First-principles data

Crystal & Space group & Case & measured & Theory & Remark & Result \\
\hline
BiTaO4 & P2/c & on the lattice of InTaO4 & - & DFT-r2SCAN & - & bulk modulus 99 GPa \\
hexagonal PtCu6Pb & P-6m2 & - & - & DFT-r2SCAN & - & formation energy from the elements 0.04 eV atom⁻¹ \\
rock-salt SnS & - & - & volume = 24.39 Å³/atom (diffraction) & mBEEF & - & volume 24.6 Å³ per atom \\
tetragonal La3Ni2N3P2 & I4/mmm & - & - & optB88-vdW & doubtful: it includes the strain energy of another functional's geometry & formation energy from the elements -1.33 eV atom⁻¹ \\
orthorhombic ordered Si0.5Ge0.5 & Pmma & - & - & PET-OMat-S (machine-learned potential) & - & relative energy vs. P4322 ordering 0.038 meV/atom \\
tetragonal Mn2B & I4/mcm & ε = +3% along [100], all other strain components zero & - & DFT-r2SCAN & - & ⟨dNN⟩ 2.120 Å; shortest bond length from B to its first coordination sphere 2.035 Å; longest B–X distance (X = first-shell neighbor) 2.185 Å \\
hexagonal TaCoIr & P63/mmc & - & - & DFT-HSE06 & - & calculated energy band gap 0.00 eV \\
NbFe2Co8 & C2/m & +3.6% shear strain between [010] and [100] & - & PET-OMat-S (machine-learned potential) & - & elastic strain energy 5.289 meV/atom; tangential stress 4.062 GPa \\
monoclinic Sc3Ru2Zn4 & C2/m & - & - & DFT-r2SCAN & - & volume 16.6 Å³ per atom \\
trigonal TaSn3SSe7 & P3m1 & - & - & r²SCAN+D3(BJ) & - & volume 24.8 Å³ per atom \\
S & Pnnm & - & - & evGW0@r²SCAN & - & calculated minimum direct energy gap 4.025 eV \\
tetragonal CsCaBi & P4/nmm & P = 3 GPa & - & SG4 & - & me* 0.17 m_0 \\